First-principles data

4H-ZnS, biaxially strained by +1.6% in the (0001) plane
functional: DFT (r2SCAN)
calculated smallest direct gap: 2.632 eV
experiment: unstrained ZnS (4H, P63mc): band gap 3.85 eV

CsCdCl3 (space group R-3m), on the lattice of CsMnCl3
functional: B3LYP
calculated smallest direct gap: 5.045 eV
experiment: unstrained CsCdCl3 (P63/mmc): optical gap 4.75 eV (optical absorption)

Ga$_{4}$CdMgO$_{8}$ (space group F$\bar{4}$3m, #216), biaxially strained by -1% in the (001) plane
functional: HSE06@PBE
calculated smallest direct gap: 3.651 eV

SiGe (space group R$\bar{3}$m, #166), biaxially strained by -1% in the (0001) plane
functional: PBE+SOC
calculated smallest direct gap: 0.396 eV